We ran r²SCAN on VIn2O5 in No. 62 (remark: the magnetic order is undecided) and found that its net magnetization is 0.1 Bohr magnetons per atom. We ran r²SCAN on Hf4CaN5(0001) in No. 166 and found that its workfunction is 3.4 eV. When BePt2V in No. 123 is calculated with r²SCAN, the site magnetic moment (max.) is 1.57 μ_B, the magnetisation μ0M is 0.00 T, the abs((N_↑ − N_↓)/(N_↑ + N_↓)) at EF is 0.00 % and the energetic preference for ferromagnetism over the lowest-lying alternative ordering is -117 meV per magnetic atom. When barium titanate in No. 38 is calculated with r²SCAN, the atomic volume is 13 Å³/atom. In experiments on BaTiO3 (Amm2), the volume is 12.87 Å³/atom (diffraction). When defect chalcopyrite zinc aluminum selenide is calculated with HSE, the calculated VBM–CBM gap is 3.3 eV. Measurements on ZnAl2Se4 (I-4) find a band gap of 3.5 eV (single crystal, 298 K). We ran r2SCAN+rVV10 on Zr2NaCl6F2 in No. 71 and found that its net magnetization is 0.0 Bohr magnetons per atom. When CrSI in No. 59 is calculated with r²SCAN, the modulus of rigidity is 16 GPa and the tensile modulus is 39 GPa. When Ag2Te3S in Cc is calculated with r2SCAN+rVV10, the atomic volume is 26 Å³/atom. We ran HSEsol on SnCd4Mg11Te16 in No. 121 and found that its ΔHf is -0.8 eV per atom. We ran r²SCAN on AlPtSc(001) in No. 62 and found that its surface energy γ is 1.7 J m⁻². When TaIrO4 in No. 109 is calculated with r2SCAN+rVV10, the D_calc is 10.73 g/cm3, the decomposition energy (negative if stable) is 96 meV/atom and the E_coh is 6.66 eV per atom. We ran r2SCAN+rVV10 on the (110) surface of CuHg2GaSe4 in I-4 and found that its surface energy γ is 0.5 J m⁻². We ran a search for surface states (r2SCAN) on Cd5TeS4 in I-4 (remark: may differ on a face or cut of like energy) and found that its calculated part of the energy gap Eg taken up by surface states is 0.00 eV, its calculated extension of filled surface states into the gap from the valence band edge is 0.00 eV and its calculated in-gap extent of unoccupied surface states below the bulk CBM is 0.00 eV. We ran r²SCAN on TaIrSr2O6(31-1) in No. 12 and found that its surface energy γ is 1.6 J m⁻². We ran r2SCAN+U on CoMn2O4 in I41/amd and found that its atomic volume is 11 Å³/atom. When gallium telluride in No. 166 is calculated with HSE, the calculated smallest direct band-gap energy Eg,dir is 1.25 eV. In the lab, GaTe (P63/mmc) shows a smallest direct gap of 1.45 eV (film, optical transmission). When the (103) surface of LaNiSb2 in P4/nmm (no spin) is calculated with r2SCAN+rVV10, the surface energy γ is 1.0 J m⁻². When Zr2SnO2 in I4/mmm is calculated with r2SCAN+rVV10, the net magnetization is 0.0 Bohr magnetons per atom. We ran r²SCAN on Sc4In2O in I4/mmm and found that its D_calc is 4.93 g/cm3, its decomposition energy (negative if stable) is 54 meV/atom, its E_coh is 4.65 eV per atom and its electronic density of states at the Fermi level N(EF) is 0.19 per eV per atom. When Li4Mn2P3O12 in No. 2 is calculated with r2SCAN+U, the ΔHf is -2.5 eV per atom. We ran r²SCAN on Rh2LiGe(331) in No. 225 and found that its workfunction is 3.9 eV. When gamma-zinc phosphate(011) is calculated with r²SCAN, the ionization potential (IP) is 7.5 eV. We ran r2SCAN, with the LDA for the positron, unrelaxed on Heusler GaTiCo2 (vacancy: Co) and found that its positron lifetime τ(V_Co) is 176 ps. We ran r²SCAN on the (001) surface of SrCrO4 in P21/c (no spin) and found that its surface energy γ is 0.4 J m⁻².